[DFT (PBEsol)] K3Na2Cl5 in Immm, (100) surface, 6.2 Å film: mean nearest-neighbour (NN) spacing = 2.864 angstrom, distance between the top and bottom atomic planes of the slab = 4.393 angstrom, smallest interatomic separation = 2.651 angstrom
[r2SCAN+D3(BJ)] triclinic Bi2Sb4Te9 in P1, #1: lattice constant a = 4.315 angstrom, b-axis lattice constant = 10.67 angstrom, lattice constant c = 11.43 angstrom
[DFT (PBE)] FePtNi in Imm2, (100) surface, 4.0 Å film: surface energy per unit area = 2.07 J m⁻²
[DFT (PBE)] trigonal ordered Sn0.25Si0.25Ge0.5 in P3m1, #156, Al substitutional on Si (Al_Si) (site 2 of 3), 1 in 9: lattice constant a = 4.188 angstrom, lattice constant c = 20.49 angstrom, average of the 4 shortest interatomic distances from the doping site = 2.543 angstrom, relative change in mean atomic volume = 0.248 %
[HSE06@PBE] monoclinic ordered In0.75Al0.25As(010) slab in Cm, #8, 6.3 Å film: calculated E_gap = 0.87 eV
[DFT (PBEsol)] α-quartz germanium oxide: calculated E_gap = 3.18 eV; vs experimental value: band gap 6.6 eV (hexagonal, quartz type)
[DFT (PBE)] hafnium monocarbide, (001)-oriented film, about 12 Å thick, with Nb for the outermost Hf: workfunction = 3.66 eV
[DFT (PBE)] hafnon (hafnium orthosilicate): calculated E_gap = 5.32 eV; vs experimental value: HfSiO4 (amorphous): band gap 6.0 eV
[DFT (PBEsol)] tetragonal GaIn2AlP4 in P-42m, #111: electron effective mass = 0.19 m_0
[DFT (PBE)] ordered GaTe0.5Se0.5, two-dimensional structure (remark: doubtful): ionization potential = 5.59 eV
[PET-OMAD-S+D3(BJ) (machine-learned potential)] monoclinic yttrium(III) chloride in C2/m, #12: ΔEf = -2.40 eV per atom; vs experimental value: formation enthalpy -1006 kJ/mol, or -2.606 eV/atom (298 K, solution calorimetry in 4 N HX)
[DFT (PBE)] anatase-type zirconium oxide(100) slab, 8.1 Å film: mean nearest-neighbour (NN) spacing = 2.009 angstrom, distance between the top and bottom atomic planes of the slab = 6.294 angstrom, smallest interatomic separation = 1.957 angstrom
[DFT (PBEsol)] ordered GaSe0.5S0.5, neutral vacancy on the Ga sublattice (V_Ga) (next to 1 Ga and 3 S) in a sheet, 36-atom cell: distance between the outermost atomic planes = 4.845 angstrom, average nearest-neighbor outward relaxation at the defect site = -0.617 angstrom, max. displacement of host atoms = 1.356 angstrom
[SevenNet-l3i5 (machine-learned potential)] orthorhombic ordered Zr0.5Ti0.5N in Pmmn, #59, neutral vacancy on the N sublattice (V_N) (next to 4 Ti and 2 Zr), 32-atom cell, from the pure elements: E_f = 2.83 eV
[PBE+D3] Mg2SnO4 in Pbam, (100) surface, 13.0 Å film: electron affinity = 4.83 eV
[DFT (PBE)] NbMo2 in P-3m1 (remark: doubtful): average vF = 7.361 10⁵ m/s